GGA-PBEsol run on B2 CuTi (Pm-3m) finished: formation enthalpy = -0.06 eV atom⁻¹ [experiment: CuTi (P4/nmm): formation enthalpy -22.25 kJ/mol (calorimetry)]
PBE+D3(BJ) run on Mo2S5Se3W2 (#6), +1.2% strain applied along the [100] axis finished: maximum first-shell bond length around molybdenum = 2.540 angstrom, mean transverse strain ε_trans = -0.211 %
GGA-PBEsol run on B2 MnNi (#221) finished: mean atomic volume = 11.8 Å3/atom [experiment: volume 13.23 Å³/atom (diffraction)]
r²SCAN run on As2B3InN2 (#156) finished: DOS within ~0.2 eV of E_F = 0.052 states/eV per atom
r2SCANh run on O4SiTi (#3), ε_biax = +3.6% in the (001) plane, all other strains zero finished: calculated E_g^dir = 4.798 eV
LDA run on Cd4HgS5 (#44), +1% (001) biaxial strain finished: electron effective mass m* = 0.06 m₀
GGA-PBEsol run on C5Hf2Ta3 (#166), +1% (0001) biaxial strain finished: strain along the (0001) plane normal = -0.621 %
LDA run on Si4TiZr (#12), -1% (010) biaxial strain finished: DOS within ~0.4 eV of E_F = 0.315 states/eV per atom